Calculated properties

Ti6TaMoGe4 in C2/m | r2SCAN+SOC | average DOS within approximately ±0.4 eV of the Fermi level 0.694 states/eV per atom
Mn$_{2}$AlGe in I4mm, #107, uniaxially strained by +1% along [110] | r2SCAN+rVV10 (remark: doubtful: the average over energy may be far from the value at the Fermi level itself, and can even change the other way) | average DOS within approximately ±0.2 eV of the Fermi level 0.587 states/eV per atom
CBrN in Pmmn, #59, at 4 gigapascals | PET-OMat-S+D3(BJ) (machine-learned potential) | V/N 17.4 Å^3/atom
Zn$_{2}$Si$_{2}$PAs$_{3}$ in C2, #5, (001) plane strained biaxially by +3% | r2SCAN meta-GGA (remark: without LO-TO splitting) | highest optical phonon frequency at Γ 420 cm-1
Y$_{2}$InAl in Amm2, #38 | optB88-vdW | average DOS within approximately ±0.2 eV of the Fermi level 0.926 states/eV per atom
Mg$_{6}$Ir$_{2}$Rh in P$\bar{3}$m1, #164 | r2SCAN meta-GGA | average DOS within approximately ±0.2 eV of the Fermi level 0.320 states/eV per atom
Y2In2AlN5 in R-3m, +3% shear strain between [0001] and [11-20] | DFT (PBEsol) (remark: without LO-TO splitting) | highest optical phonon frequency at Γ 624 cm-1
ZrSn2S3Se3 in P3m1, +0.75% uniaxial strain along [11-20] | sX-LDA | calculated VBM–CBM gap 1.02 eV
LiI in P$\bar{3}$m1, #164, uniaxially strained by -1% along [1$\bar{1}$00] | HSE06+D3 | calculated VBM–CBM gap 5.23 eV; vs experiment: unstrained LiI (rock salt, Fm-3m): band gap 6.1 eV (mostly low-temperature values)
CdZnAl2In2O8 in Cm | r2SCAN meta-GGA | V/N 11.7 Å^3/atom
HgBe$_{3}$S$_{2}$Te$_{2}$ in Cm, #8 | HSE06 hybrid DFT | average DOS within approximately ±0.4 eV of the Fermi level 0.141 states/eV per atom
Zr$_{2}$Pt$_{3}$Al in R$\bar{3}$m, #166 | HSE12s+SOC | average DOS within approximately ±0.2 eV of the Fermi level 0.673 states/eV per atom
zincblende MgSe, +2.4% shear deformation between [001] and [110] | PBEsol on HSE06 bands + SOC | isotropic average of the electron mobility at room temperature 316.7 cm²/Vs | hole mobility μ$_{h}$ at room temperature (averaged over directions) 21.98 cm²/Vs
In$_{2}$Ga$_{2}$S$_{3}$Se in Cm, #8, (100) plane strained biaxially by +2% | SevenNet-0+D3(BJ) (machine-learned potential) | energy relative to the unstrained structure 6.024 meV per atom | average in-plane stress (σ$_{xx}$ + σ$_{yy}$)/2 (tensile > 0) 1.876 GPa
CuNb$_{2}$S$_{6}$ in P$\bar{1}$, #2 | HSE06 hybrid DFT | average DOS within approximately ±0.4 eV of the Fermi level 0.190 states/eV per atom
TaCoAl$_{5}$ in P4/mmm, #123 | EAM (force field) (remark: doubtful: it relaxed to a cell whose proportions differ from the given one's by over 8%; without LO-TO splitting) | highest optical phonon frequency at Γ 307 cm-1
Zn$_{2}$HfSnO$_{6}$ in R3, #146 | r2SCAN meta-GGA (remark: doubtful) | orientationally averaged effective hole mass (harmonic average) 2.163 m₀
LaNbO4 in I41/a | r2SCAN meta-GGA | V/N 14.2 Å^3/atom; vs experiment: LaNbO4 (C2/c): volume 13.85 Å³/atom (diffraction)
Te3SeO8 in Ama2 | MACE-MPA-0+D3(BJ) (machine-learned potential) | maximum phonon frequency at Γ (simulation cell) 799.3 cm-1
rock-salt HfC in Fm$\bar{3}$m, #225 | DFT (PBEsol) | ρ(300 K) 13.6 μΩ cm; vs experiment: resistivity 40 μΩ cm (ceramic)
Zr$_{3}$Mo$_{3}$N$_{4}$ in R32, #155 | optB88-vdW | formation energy -1.02 eV per atom
Lu2NbBiO8 in C2 | DFT (PBEsol) | V/N 12.1 Å^3/atom
PdAu3 in I4/mmm | r2SCAN+SOC | average DOS within approximately ±0.2 eV of the Fermi level 0.315 states/eV per atom | mean magnitude of the group velocity on the Fermi surface 9.344 10⁵ m/s
TaAlW$_{2}$ in Fm$\bar{3}$m, #225 | RPA@r2SCAN | formation energy 0.13 eV per atom